First-principles data

At the DFT (LDA) level, tetragonal AuNiSn in No. 139 (-1.5% strain applied along the [100] axis) shows a cell volume per atom of 16.6 Å^3/atom.

According to GFN1-xTB (tight binding), trigonal Al₂InP₃ in No. 156 has a cell volume per atom of 23.1 Å^3/atom.

At the WC level, orthorhombic BaCaFeO₅Sr in No. 44 (remark: doubtful) shows a cell volume per atom of 13.7 Å^3/atom.

According to HISS, orthorhombic AgAl₂Co₄Cu in No. 65 (under biaxial strain of +4.5% in the (001) plane) (remark: doubtful: the run may have ended in a false, metastable or unconverged electronic or spin state) has a cell volume per atom of 14.0 Å^3/atom.

At the DFT-PBEsol level, monoclinic ordered MgS₀.₆Se₀.₄ in No. 8 shows a cell volume per atom of 23.9 Å^3/atom.

According to rSCAN, hexagonal Ga₂Sb in No. 194 has a cell volume per atom of 22.0 Å^3/atom.

According to DFT-r2SCAN, tetragonal Cu₃O₄Sr in No. 123 (remark: doubtful) has a cell volume per atom of 13.3 Å^3/atom.

According to PET-OMAD-S (machine-learned potential), rhombohedral ClCuO₂Sr₂ in No. 166 has a cell volume per atom of 20.7 Å^3/atom. In the lab, ClCuO2Sr2 (P3121) shows a volume of 21.34 Å³/atom (diffraction).